DFT results

According to HSE06+D3, ZnBeSi₂N₄ (space group I-4) has a V/N of 9.0 Å³ per atom.
According to HSEsol, delafossite copper scandium oxide (space group R-3m) has a V/N of 12.4 Å³ per atom. When CuScO2 (R-3m) is measured, the volume is 12.75 Å³/atom (diffraction).
According to DFT (r2SCAN), Ba₃Au₈ (space group Immm) has a V/N of 26.8 Å³ per atom.
According to r2SCAN+rVV10, CdZn4TeSe4 (space group I-4m2) has a V/N of 24.6 Å³ per atom.
At the DFT (r2SCAN) level, Ca₃Nb₂O₈ (space group C2/m) shows a V/N of 14.6 Å³ per atom.
At the DFT (r2SCAN) level, Sr₂La₈ZrSi₅O₂₆ (space group P1) shows a V/N of 14.5 Å³ per atom.
According to DFT (r2SCAN), TaW₅ (space group Cmmm) has a V/N of 16.2 Å³ per atom.
According to r2SCAN+rVV10, Co₂SbTe (space group P-6m2) has a V/N of 18.0 Å³ per atom.
At the hybrid DFT (HSE06) level, Li2SiTe3 (space group Cc) shows a V/N of 29.6 Å³ per atom.
At the r2SCAN+rVV10 level, alpha-lead tin fluoride shows a V/N of 15.6 Å³ per atom.
According to DFT (PBEsol), Ac₄GeTe₃ (space group Cmmm) has a V/N of 35.6 Å³ per atom.
According to r2SCAN+rVV10, Li₄Hf₃S₈ (space group R-3m) has a V/N of 19.7 Å³ per atom.